{"compound": "Mo2Al3", "space_group": "I4/mmm, no. 139", "system": "ε_biax = +2.4% in the (001) plane", "method": "PET-MAD-S 1.6 (machine-learned potential)", "volume per atom [Å3/atom]": 16.0}
{"compound": "Hg2Mg5S4Se3", "space_group": "R3m, no. 160", "system": "ε_biax = +3% in the (11-20) plane", "method": "DFT-PBEsol", "volume per atom [Å3/atom]": 25.6}
{"compound": "lithium nitride", "space_group": "Pm-3m, no. 221", "method": "WC", "volume per atom [Å3/atom]": 14.8, "observed": "Li3N (P6/mmm): volume = 11.36 Å³/atom (diffraction)"}
{"compound": "YMn2B6", "space_group": "Immm", "method": "DFT (r2SCAN)", "volume per atom [Å3/atom]": 9.1}
{"compound": "NiTaF6", "space_group": "I4/mmm", "method": "PBEsol+U", "volume per atom [Å3/atom]": 17.6}
{"compound": "ordered VS0.5Se1.5", "space_group": "Pmn2_1, no. 31", "method": "rev-vdW-DF2", "volume per atom [Å3/atom]": 19.2}
{"compound": "rocksalt sodium hydride", "method": "DFT-PBEsol", "volume per atom [Å3/atom]": 13.8, "observed": "volume = 14.53 Å³/atom (diffraction)"}
{"compound": "AlMn", "space_group": "P4/mmm, no. 123", "method": "MS2", "remark": "not the ground state", "volume per atom [Å3/atom]": 12.7}